Na<sub>3</sub>Ag<sub>2</sub>Cl<sub>5</sub> [No. 12] by SevenNet-l3i5+D3(BJ) (machine-learned potential) -> incompressibility 35 GPa
WSiC<sub>2</sub> [No. 160], neutral C vacancy (VC) (3-fold site), 28-site supercell by DFT (r2SCAN) -> DOS near E<sub>F</sub> (about ±0.4 eV) 0.296 states/eV per atom
Ru2GeSi [P21], Rh substituting for Ru (next to 3 Ge, 6 Ru and 4 Si), 1 in 16 by DFT (PBEsol) (remark: doubtful: it includes the strain energy of another functional's geometry) -> ΔE<sub>sub</sub> -0.24 eV
WMoCuAl<sub>5</sub> [No. 123], neutral W antisite on the Al site (WAl) (next to 8 Al and 4 W), 32-site supercell, all Δμ = 0 relative to the elemental phases by PET-OMat-S (machine-learned potential) -> ΔE<sub>f</sub> 1.43 eV
TaNbTiN<sub>3</sub> [No. 187], Bi on the Ti site (BiTi) (site 2 of 2), with 16.7% bismuth by DFT (PBE) -> unit-cell edge length a 2.996 Å, lattice constant c 16.59 Å, mean distance between the dopant and its 6 nearest neighbours 2.403 Å, ΔV<sub>atom</sub>/V<sub>atom</sub> 3.480 %
(010)-oriented ScIn<sub>2</sub>Cu<sub>3</sub>O<sub>6</sub> surface [No. 12], t<sub>film</sub> = 9.8 Å by MACE-MPA-0 (machine-learned potential) -> surface energy σ 0.86 J/m^2
(11-20)-oriented ordered In<sub>0.2</sub>Ga<sub>0.4</sub>Al<sub>0.4</sub>Sb surface [No. 160], t<sub>film</sub> = 8.9 Å by DFT (PBE) -> mean distance to the closest neighbouring atom 2.702 Å, slab thickness between the outermost nuclei 7.807 Å, smallest interatomic separation 2.669 Å
ScAl3O6 [R3] by SevenNet-l3i5 (machine-learned potential) -> E<sub>form</sub> -3.10 eV atom⁻¹
Ni<sub>2</sub>PAsS<sub>2</sub> [No. 4] by PET-OMat-S (machine-learned potential) (remark: without LO-TO splitting) -> highest Γ-point phonon frequency 386 1/cm
ZrSeTe [P-3m1], sheet, 3 layers by PBE+D2 (remark: doubtful) -> E<sub>vac</sub> − E<sub>F</sub> 4.87 eV
ordered SnSi<sub>1.5</sub>Ge<sub>0.5</sub>C<sub>2</sub> [No. 1] by DFT (r2SCAN) (remark: doubtful: it includes the strain energy of another functional's geometry) -> excess enthalpy over a mechanical mixture of I-4 Si<sub>5</sub>C<sub>4</sub>Ge and I-4 Sn<sub>5</sub>C<sub>4</sub>Ge 44.93 meV/atom
(100)-oriented ordered ZnSe<sub>0.8</sub>Te<sub>0.2</sub> surface [No. 119], t<sub>film</sub> = 8.1 Å by HSEsol -> E<sub>vac</sub> − E<sub>VBM</sub> 5.92 eV
GeSb<sub>2</sub>Se<sub>2</sub>Te<sub>2</sub> [No. 160], two-dimensional structure, 1L by vdW-DF-C09 -> theoretical VBM–CBM gap 0.19 eV
WMo3S8 [P-6m2] by PBE+D3(BJ) -> unit-cell edge length a 3.149 Å, lattice constant c 24.17 Å
CaZnO<sub>2</sub> [No. 156], neutral Ca antisite on the Zn site (CaZn) (site 2 of 3), 36-site supercell, all Δμ = 0 relative to the elemental phases by DFT (r2SCAN) (remark: doubtful: it includes the strain energy of another functional's geometry) -> ΔE<sub>f</sub> -3.47 eV
(110)-oriented inverse Heusler Mn<sub>2</sub>CoSi surface, t<sub>film</sub> = 4.0 Å by DFT (LDA) -> magnetic moment 2.06 μB/atom
gamma-gallium selenide [No. 160], two-dimensional structure, 1L by r2SCAN+D3(BJ) -> mean distance to the closest neighbouring atom 2.446 Å, height difference Δz between the highest and lowest atoms 4.756 Å, unit-cell edge length a 3.751 Å
Ge3Si3N8 [Pm] by PW91 (remark: doubtful: it includes the strain energy of another functional's geometry) -> E<sub>form</sub> -0.57 eV atom⁻¹
ordered CuS<sub>0.5</sub>Te<sub>0.5</sub> [No. 99], two-dimensional structure, 3 monolayers by PBE+D3(BJ) -> DOS near E<sub>F</sub> (about ±0.2 eV) 0.635 states/eV per atom
(11-20)-oriented CuAgBr<sub>2</sub> surface [No. 160], t<sub>film</sub> = 4.1 Å by PBE+D3(BJ) -> E<sub>vac</sub> − E<sub>VBM</sub> 4.93 eV
VSe2 [P-3m1], neutral V vacancy, 24-atom cell, Se-rich by DFT (LDA) (remark: doubtful: it includes the strain energy of another functional's geometry) -> ΔE<sub>f</sub> 1.13 eV
(010)-oriented ordered Cs<sub>0.5</sub>Rb<sub>0.5</sub>CuO<sub>2</sub> surface [No. 38], t<sub>film</sub> = 5.1 Å by DFT (PBEsol) -> EA 2.07 eV
ZrTi2N2O [I4mm], (110) surface, 8.7 Å film by DFT (r2SCAN) -> surface energy σ 1.25 J/m^2
SrAuSi<sub>3</sub> [No. 107], neutral Si vacancy (VSi) (5-fold site), biaxial ε<sub>∥</sub> = +0.75%, (001) plane in the ordered lattice's basis, cell size 25 atoms, μ<sub>i</sub> at pure-element values by DFT (PBEsol) -> ΔE<sub>f</sub> 1.56 eV
ordered In<sub>0.75</sub>Ga<sub>0.25</sub>N [No. 8] by DFT (r2SCAN) -> theoretical minimum direct band gap 0.206 eV
indium antimonide by DFT (LDA) (remark: doubtful) -> ω<sub>max</sub>(Γ) of the simulation cell 177.3 1/cm
α-platinum dioxide [No. 164], two-dimensional structure, 1L by HSE06@PBE -> theoretical VBM–CBM gap 3.22 eV; vs measured: PtO2 (P-3m1): band gap 1.8 eV (nanostructure, quoted from Jin et al.)
ordered PtS<sub>0.75</sub>Se<sub>1.25</sub> [No. 156], Nb on the Pt site (NbPt) (site 4 of 4), 1 out of 12 by r2SCAN+rVV10 -> DOS near E<sub>F</sub> (about ±0.4 eV) 0.200 states/eV per atom
Hf3ZrO8 [Pmm2], neutral Hf vacancy (site 1 of 2), 24-atom cell, from the pure elements by DFT (PBE) (remark: doubtful: it includes the strain energy of another functional's geometry) -> ΔE<sub>f</sub> 15.98 eV
ordered GeS<sub>0.25</sub>Se<sub>0.75</sub> [No. 6], Bi on the Se site (BiSe) (site 3 of 3), with 16.7% bismuth by DFT (LDA) -> theoretical gap between the highest occupied and lowest unoccupied levels 0.000 eV
SnGe [P-3m1], (10-10) surface, 7.6 Å film, hydrogen-capped by DFT (PBE) (remark: doubtful) -> E<sub>vac</sub> − E<sub>F</sub> 4.33 eV
Si3GeSn2 [Imm2], (100) surface, 6.2 Å film, hydrogen-capped by DFT (PBEsol) -> EA 3.61 eV